First-principles data

| Formula | Symmetry | System | Method | Remark | Result | experiment |
|---|---|---|---|---|---|---|
| Ag₂O₃ | #43 | (100)-plane biaxial strain: -2% | r²SCAN | - | average volume per atom 12.2 Å3/atom | unstrained Ag2O3 (Fdd2): volume = 12.36 Å³/atom (diffraction) |
| Kr | #225 | - | SCAN | - | theoretical lowest direct band-gap energy E_dir 7.997 eV | Kr (solid, Fm-3m): band gap = 11.61 eV |
| Y₆In₃O₂ | #139 | - | r²SCAN | - | bulk elastic modulus 70 GPa | - |
| Mg₂HgSSe₂ | #36 | - | HSE06 | - | effective mass of electrons 0.21 m0 | - |
| C₄H₁₀N₂O₄ | #19 | (001)-plane biaxial strain: -1.5% | r²SCAN+D3(BJ) | - | average volume per atom 7.6 Å3/atom | unstrained C4H10N2O4 (P212121): volume = 8.11 Å³/atom (diffraction) |
| BaSn₂Te₃ | #164 | - | LDA | doubtful: it includes the strain energy of another functional's geometry | E_form -0.70 eV atom⁻¹ | - |
| ordered GaP₀.₈₇₅Sb₀.₁₂₅ | #121 | (001)-plane biaxial strain: +0.8% | WC | - | theoretical energy gap 1.07 eV | - |
| Cs2NiRhS4 | P2/c | - | HSE12 | - | maximum spin magnetic moment on a single atom 1.404 μ_B | - |